Simulation summary

PBEsol predicts that Na5CuO2Te (space group P4/mmm, no. 123) has a static permittivity of 8.

r2SCAN+rVV10, calibrated predicts that GdSbBr6 (space group R3, no. 146) has an isomer shift of ¹²¹Sb of -9.74 mm/s.

r2SCAN+rVV10 gives WReTe2 (space group Cm, no. 8) a ratio of the highest to the middle plasma frequency of 10.0.

r2SCAN+rVV10 gives SrPtGa6 (space group P4/mmm) an energy of formation of -0.6 eV per atom.

strained cells' levels (r2SCAN, without spin-orbit coupling) predicts that ZnBe4S5 (space group C2) has a holes' deformation potential of 1.6 eV.

r²SCAN predicts that NaNb2S4 (space group P2/m, no. 10) (wavelength: 633, thickness: 10) has a least plasma energy over polarisations of 1.18 eV, a reflectance at 633 nm of 49 %, a plasmonic quality −ε1/ε2 at 633 nm of 0.39, a lightness L* of 66, a redness a* of 9 and a yellowness b* of 31.

HSE06 gives BaHfN2 (space group P4/nmm, no. 129) a calculated band gap of 2.3 eV. In experiments on it, the band gap is 2.17 eV (polycrystal, optical absorption edge).

r²SCAN gives LiCu2O3 (space group Pmmn) a share of sunlight that a flat surface absorbs of 59 %, a transmittance of daylight through a film 200 nm thick of 0.0 %, a ratio of the second-greatest to the greatest of the three principal plasma energies of 0.21, a reflectance at 555 nm of 38 %, a plasmonic quality −ε1/ε2 at 555 nm of 0.00 and a contrast of the reflectance between polarisations at 555 nm of 24 points.

r2SCAN+rVV10, quasi-harmonic to first order predicts that antifluorite dipotassium telluride has a mean linear thermal expansion at 300 K by r2SCAN of 24.7 10⁻⁶/K, a mean Grüneisen parameter at 300 K by r2SCAN of 1.21 and a thermal pressure coefficient at 300 K by r2SCAN of 1.10 MPa/K.

r²SCAN predicts that monoclinic AlNbO4 (space group C2/m) has a static permittivity of 11. Experimentally, AlNbO4 (C2/m) has a static permittivity of 12 (ceramic, at microwave frequency).

r2SCAN with independent particles and HSE06's gap, at 589 nm predicts that MgSn4O2(BO3)2 (space group P-4, no. 81) has a birefringence at 589 nm, if that lies below the direct gap of 0.109 and a refractive index at 589 nm, if that lies below the direct gap of 2.14.

r2SCAN, from the optical spectrum predicts that CaC2-type LuC2 (space group I4/mmm) has a plasma energy of the free electrons of 7.44 eV.

HSE06 predicts that CsAuF6 (space group R-3) has a calculated band gap of 4.6 eV.

r2SCAN+rVV10 predicts that NaGeCl3 (space group R3c, no. 161) has a density of 2.62 g/cm³, an energy above competing phases of 31 meV/atom and a cohesive energy of 3.23 eV/atom.

r2SCAN+rVV10 predicts that In11Ta4F24 (space group P-1, no. 2) has a volume of 18 Å³ per atom.

r2SCAN+rVV10 gives NaAg(NO3)2 (space group R-3, no. 148) an energy of formation of -0.7 eV per atom.